Compound  Symmetry  System  Theory  Remark  Volume [Å³ per atom]  observed
zinc-blende aluminum antimonide  -  -  PBE  -  30.1  volume = 28.86 Å³/atom (diffraction)
Co₆PdNi  Pm, monoclinic  biaxial ε∥ = -1.5%, (001) plane  PET-OMat-S (machine-learned potential)  -  11.2  -
InGa₃Se₄  P3m1, trigonal  biaxial ε∥ = -0.5%, (0001) plane  PBEsol+D3  -  24.5  -
Lu₄Ti₃O₁₂  R3̄, rhombohedral  biaxial ε∥ = -2%, (0001) plane  PBEsol  -  10.8  -
trigonal magnesium arsenide  -  -  PBE  -  21.6  Mg3As2 (Pn-3m): volume = 22.70 Å³/atom (diffraction)
mercury sulfide (HgS)  P6₃mc, hexagonal  input structure: variant 2 in space group P63mc  MACE-MPA-0 (machine-learned potential)  -  27.1  HgS (F-43m): volume = 25.05 Å³/atom (diffraction)
W₃MoS₅Se₃  P3m1, trigonal  -  rev-vdW-DF2  -  18.9  -
Mn₆ZnGaC₂  P4/mmm, tetragonal  -  MACE-MPA-0 (machine-learned potential)  -  11.6  -
ThBi₂  P4/nmm, tetragonal  under an applied pressure of 4 GPa  PET-OMat-S (machine-learned potential)  -  30.7  ThBi2 (P4/nmm) at ambient pressure: volume = 31.27 Å³/atom (diffraction)
CaSn₂ZnO₄  I4mm, tetragonal  biaxial ε∥ = -1%, (001) plane  PET-OMAD-S+D3(BJ) (machine-learned potential)  -  16.5  -
Pb₂TiHfO₆  P4/mmm, tetragonal  -  r²SCAN  doubtful  13.1  -
TiGe  P6₃/mmc, hexagonal  -  MACE-MPA-0 (machine-learned potential)  -  21.7  -
Si₂CGe  Pm, monoclinic  uniaxial strain ∥ [001]: +2.4%  GFN1-xTB (tight binding)  -  16.9  -
MgIn  R3̄m, rhombohedral  -  PBEsol  -  22.8  MgIn (P4/mmm): volume = 23.03 Å³/atom (diffraction)
β-copper(I) bromide  P6₃mc, hexagonal  -  GFN1-xTB (tight binding)  -  24.5  volume = 23.77 Å³/atom (diffraction)
ZnReS4  P2/m  -  SevenNet-l3i5 (machine-learned potential)  -  17.0  -